Formation energy: theory against experiment

potarite (PdHg)
- calculated, DFT (LDA): -0.268 eV/atom
- calculated, DFT-r2SCAN: -0.225 eV/atom
- calculated, DFT-PBE: -0.182 eV/atom
- expt.: -11.3 kcal/mol, or -0.245 eV/atom (formation enthalpy)

vacancy-ordered double perovskite Cs2HfBr6 (Fm-3m)
- calculated, DFT-HSE06: -1.905 eV/atom
- calculated, DFT-r2SCAN: -2.049 eV/atom
- calculated, DFT-PBE: -1.698 eV/atom
- expt.: -1793 kJ/mol, or -2.065 eV/atom (formation enthalpy, 298 K)

Y2Cu2O5 (Pna21)
- calculated, DFT-r2SCAN: -2.462 eV/atom
- calculated, DFT-HSE06: -2.376 eV/atom
- calculated, r2SCAN+U+rVV10: -2.537 eV/atom
- expt.: -2210 kJ/mol, or -2.545 eV/atom (formation enthalpy, powder, 298.15 K)

K2ZrSi3O9 (P63/m)
- calculated, r2SCAN+rVV10: -3.1 eV/atom
- calculated, DFT-HSE06: -2.941 eV/atom
- calculated, DFT-r2SCAN: -3.062 eV/atom
- expt.: -4569.9 kJ/mol, or -3.1576 eV/atom (formation enthalpy, wadeite, 298 K, drop-solution calorimetry)

CsHF2 (I4/mcm)
- calculated, DFT (LDA): -2.518 eV/atom
- calculated, PBE+D3: -2.522 eV/atom
- calculated, SevenNet-0 (machine-learned potential): -2.273 eV/atom
- expt.: -904.2 kJ/mol, or -2.343 eV/atom (formation enthalpy, 298 K)
- expt.: -923.8 kJ/mol, or -2.394 eV/atom (formation enthalpy, single crystal, 298 K)

Na2S2O7 (P-1)
- calculated, DFT-r2SCAN: -1.748 eV/atom
- expt.: -1925.1 kJ/mol, or -1.8138 eV/atom (formation enthalpy, 298 K)

CdI2-type MgI2 (P-3m1)
- calculated, DFT (LDA): -1.517 eV/atom
- calculated, DFT-PBE: -1.068 eV/atom
- calculated, DFT-HSE06: -1.209 eV/atom
- expt.: -87.5 kcal/mol, or -1.26 eV/atom (formation enthalpy, 298 K)
- expt.: -364 kJ/mol, or -1.258 eV/atom (formation enthalpy, 298 K)

B1 CeAs
- calculated, DFT-PBE: -1.426 eV/atom
- calculated, DFT-r2SCAN: -1.752 eV/atom
- calculated, r2SCAN+rVV10: -1.717 eV/atom
- expt.: -68.9 kcal/mol, or -1.49 eV/atom (formation enthalpy, NaCl structure)